Computed values

Within PBEsol, As substituting for Ge in GeSi4 [C2/m] (1 in 6) is found to have an energy of substitution of 0.48 eV. Al5Ga2InN8 [P-42m] was studied in PBE+D3, where its calculated max. energy gap near E_F equals 2.405 eV and its calculated E_gap (HOMO-LUMO) equals 2.405 eV. Within r2SCAN+SOC, the (110) surface of HfZrC2 [P4/mmm] (9.4 Å film) is found to have a γ_surf of 1.82 J/m^2. CsRbO2 [Imm2] was studied in SevenNet-0 (machine-learned potential), where its lowest ω_opt(Γ) (< 0 if imaginary) equals 75.68 cm-1. CdK4P2 [R-3m] was studied in r2SCAN, where its cell length a equals 5.683 angstrom, its lattice constant c equals 27.09 angstrom, its volumetric mass density equals 2.174 g/cm3, its average nearest-neighbor distance equals 2.914 angstrom and its average distance between each P atom and its closest neighbour equals 2.395 angstrom. When it is measured, a = 5.681 Å (single crystal, single-crystal X-ray diffraction). Al10MoW [P312] was studied in PET-OMat-S (machine-learned potential), where its B_0 equals 143 GPa. The (11-20) surface of MgZn4S5 [R3m] (3.9 Å film) was studied in r2SCAN, where its E_vac − E_VBM equals 6.48 eV. Al4TaTi [Amm2] was studied in PBE, where its DOS near E_F (about ±0.4 eV) equals 0.426 states/eV per atom. Within LDA, the (110) surface of MgIn [P4/mmm] (9.1 Å film) is found to have a calculated band gap of 0.00 eV. An isolated sheet of NbTaS4 [P2/m] (1 layer) was studied in RPBE (remark: doubtful: it includes the strain energy of another functional's geometry), where its enthalpy of formation equals -0.93 eV/atom. A (1 0 0)-oriented surface of tetragonal HfO2 (14.2 Å film) was studied in PBEsol, where its calculated lowest direct band-gap energy E_dir equals 3.810 eV. Measurements on bulk HfO2 (monoclinic, P21/c) find a smallest direct gap of 5.61 eV (powder, 300 K, diffuse reflectance). Within r2SCAN, Y2BiO2 [I4/mmm] is found to have an enthalpy of formation of -2.96 eV/atom. CdMgCa2F8 [Pmm2] was studied in PET-MAD-S 1.6+D3(BJ) (machine-learned potential), where its V/N equals 12.3 Å³/atom. A (11-20)-oriented surface of AlIn2NP2 [P3m1] (7.7 Å film) was studied in r2SCAN, where its calculated band gap equals 1.19 eV. Within LDA, YGa4AlN6 [P3m1] is found to have a calculated max. energy gap near E_F of 1.714 eV and a calculated E_gap (HOMO-LUMO) of 1.714 eV. A (0 1 0)-oriented surface of Au2O3 [Fdd2] (12.8 Å film) was studied in r2SCAN, where its electron affinity (EA) equals 6.28 eV.